Calculated properties

* YAsV2O8 [I-4m2]: LDA (remark: without LO-TO splitting) maximum zone-center phonon frequency (no LO-TO splitting) 940 cm-1
* ordered In0.25Ga0.5Al0.25As [Amm2]: r2SCAN wavenumber of the lowest-lying optical phonon at the Brillouin zone centre (negative if imaginary) 50.95 cm-1, isotropic average of the lattice thermal conductivity tensor at 300 K 22.55 W/m-K, direction-averaged lattice contribution to the thermal conductivity at 300 K with every element isotopically pure 22.76 W/m-K
* Ir2PdAl3 [P4/mmm]: PET-OMat-S (machine-learned potential) E_form -0.91 eV/atom
* Ba2SrWO6 [Fm-3m], at the lattice parameters of Ba2CaWO6: optB88-vdW computed E_g (direct) 2.886 eV
* AgZnInS3 [Cm]: PET-OMat-S (machine-learned potential) compression modulus 56 GPa
* NbMoN2 [Pnnm]: optB88-vdW D(E) averaged from about 0.2 eV below to about 0.2 eV above E_F 0.450 states/eV per atom
* Ta3W2Co [P4/mmm]: HSE06 average volume per atom 15.9 A^3/atom
* Cu3Al3Se4S2 [Cm]: SevenNet-0 (machine-learned potential) compression modulus 62 GPa
* Co2NbSi3 [P-4m2]: HSE06 elastic stiffness c33 337.2 GPa, elastic stiffness c44 92.64 GPa, Poisson's ratio (Hill) 0.305, polycrystalline longitudinal sound velocity 7.273 km/s, shear sound speed (polycrystalline) 3.850 km/s, elastic Debye temperature θ_D 535.9 K
* ordered Zn0.75Hg0.25S0.75Se0.25 [Pm]: r2SCAN electron effective mass 0.14 m_0
* Ta6Cr2MoCo3 [Immm]: r2SCAN D(E) averaged from about 0.4 eV below to about 0.4 eV above E_F 0.553 states/eV per atom, spin polarisation in the vicinity of the Fermi level 43.50 %, maximum local spin moment 1.415 Bohr magnetons
* NaMgLaAg [F-43m], at the lattice parameters of CaMgLaAg: PBEsol D(E) averaged from about 0.2 eV below to about 0.2 eV above E_F 0.981 states/eV per atom, average band velocity magnitude at E_F 3.151 10⁵ m/s, direction-averaged ω_p 3.729 eV, ⟨ρλ⟩ (orientational average) 13.45 10⁻¹⁶ Ω m²
* monocalcium aluminate [P2_1/m]: HSE06 computed E_gap 6.91 eV
* K2AuCoO4 [Pm]: PBEsol net magnetization 0.00 μ_B/atom
* Rb2TeS2F4 [C2/m]: r²SCAN+D4 E_form -1.84 eV/atom
* V3Zn6Al2Ga [C2/m], -0.75% biaxial strain in the (001) plane: PET-OMat-S (machine-learned potential) average volume per atom 14.0 A^3/atom
* Ba2RuAlO6 [Fm-3m], sheared by +1.5% between the [110] and [001] axes: SevenNet-l3i5 (machine-learned potential) (remark: not the ground state; without LO-TO splitting) maximum zone-center phonon frequency (no LO-TO splitting) 681 cm-1
* ordered CaCuSi0.5Ge0.5 [P-6m2]: PBEsol average volume per atom 19.6 A^3/atom
* MgLaMn2Al [I-4m2]: PET-OMat-S (machine-learned potential) (remark: doubtful: it relaxed to a cell whose proportions differ from the given one's by over 8%) G_Hill 26.76 GPa, E_VRH 68.92 GPa, elastic stiffness c11 81.26 GPa, elastic stiffness c12 46.83 GPa, elastic stiffness c13 37.33 GPa, elastic stiffness c33 82.71 GPa
* KMgN3O6 [R3]: PBEsol E_form -0.98 eV/atom
* Ba2V3O9 [P2_1]: r²SCAN+rVV10 average volume per atom 14.5 A^3/atom; vs experimental value: volume = 14.70 Å³/atom (diffraction)
* TiHfCN [P4mm]: MACE-MPA-0 (machine-learned potential) compression modulus 268 GPa
* ordered Hf0.75Zr0.25Se2 [P2/m]: r2SCAN average volume per atom 25.3 A^3/atom
* Pd7Co [Fm-3m]: PBEsol D(E) averaged from about 0.2 eV below to about 0.2 eV above E_F 1.606 states/eV per atom, spin polarisation in the vicinity of the Fermi level -48.50 %, G_Hill 71.67 GPa, E_VRH 192.5 GPa, elastic stiffness c11 261.2 GPa, elastic stiffness c12 175.5 GPa
* ordered Li3Sb0.5As0.5 [P4/nmm], 2:2 superlattice: N12-SX computed E_gap 1.15 eV
* CaZn3SeTe3 [R3m], -1.6% (0001) biaxial strain: HSE06 computed E_g (direct) 2.267 eV
* Y2TeSeH2 [P-6m2]: PET-OMat-S (machine-learned potential) wavenumber of the lowest-lying optical phonon at the Brillouin zone centre (negative if imaginary) 117.3 cm-1
* NaCa2PO [P4/mmm]: r²SCAN+D3(BJ) average volume per atom 18.5 A^3/atom
* Ti4AuIn3 [P4/mmm]: PBEsol (remark: doubtful) EPC constant λ 0.350
* MgMnPt4Au2N2 [I4/mmm], at the lattice parameters of MgMnNi4Au2N2: r2SCAN D(E) averaged from about 0.2 eV below to about 0.2 eV above E_F 0.317 states/eV per atom, spin polarisation in the vicinity of the Fermi level -7.97 %, maximum local spin moment 3.045 Bohr magnetons
* Li2Al2SeTe3 [C2]: PBEsol direction-averaged optical dielectric constant 6.087, isotropically averaged refractive index n(λ → ∞) 2.467
* CuBOSe [Cc], at 6 gigapascals: PBEsol+U average volume per atom 12.0 A^3/atom